DFT results

| Formula | Symmetry | System | Method | Calculated band gap [eV] | experiment |
|---|---|---|---|---|---|
| monoclinic Ge4SSe3 | P2_1/m | 2D form, thickness of 2 layers | GW (G₀W₀@r2SCAN) | 1.96 | GeS0.25Se0.75 (alloy, Pnma): band gap 1.27 eV (nanostructure, diffuse reflectance) |
| LuCuAs2 | P4/nmm | (100) surface, 9.5 Å film | HSE03 | 0.00 | - |
| tetragonal Ta3Nb4Rh | P4/mmm | - | HSE | 0.00 | - |
| Ti2Fe3Sb2 | R3m | (11-20) surface, 10.4 Å film | HSE | 0.57 | - |
| orthorhombic SnGe3Se3S | Amm2 | - | HSE | 0.69 | - |
| Hf2Ni4ZnAl | P-3m1 | (10-10) surface, 7.0 Å film | GGA-PBEsol | 0.00 | - |
| monoclinic LaAsP (001) | P2_1/c | film 10.1 angstroms in thickness | HSEsol+SOC | 0.45 | - |
| tetragonal Cs2GaH4Cl | P4/mmm | - | HSE | 1.56 | - |